Simulation summary

La₃S₄ (No. 220) by vdW-DF-cx => heat of formation -2.31 eV/atom [expt.: formation enthalpy -401 kcal/mol, or -2.48 eV/atom (298 K)]
CoSb2O6 (P42/mnm) by optB86b-vdW => unit-cell edge length a 4.685 Å, unit-cell parameter c 9.451 Å [expt.: a = 4.64, c = 9.25 Å (trirutile)]
orthorhombic silicon diselenide by HSE06 => V/N 35.5 Å^3/atom [expt.: volume 28.25 Å³/atom (diffraction)]
InNbO4 (P2/c) by PBE0 => bulk modulus B 187 GPa [expt.: bulk modulus 179 GPa (wolframite)]
dhcp lanthanum (No. 194) by PBEsol => unit-cell edge length a 3.658 Å, unit-cell parameter c 11.718 Å [expt.: a = 3.774, c = 12.171 Å (α, hexagonal)]
BN (F-43m) by HSEsol => calculated smallest valence-to-conduction band separation at the same k-point 10.65 eV [expt.: BN (hexagonal (h-BN), P63/mmc): smallest direct gap 6.4 eV (film, 300 K, photocurrent spectroscopy)]
beta-lithium gallium oxide by HSE06+D3 => calculated smallest valence-to-conduction band separation at the same k-point 5.20 eV [expt.: band gap 5.6 eV (powder, optical band gap)]
double perovskite tricalcium tungstate by HSE06 => V/N 12.9 Å^3/atom [expt.: volume 12.91 Å³/atom (diffraction)]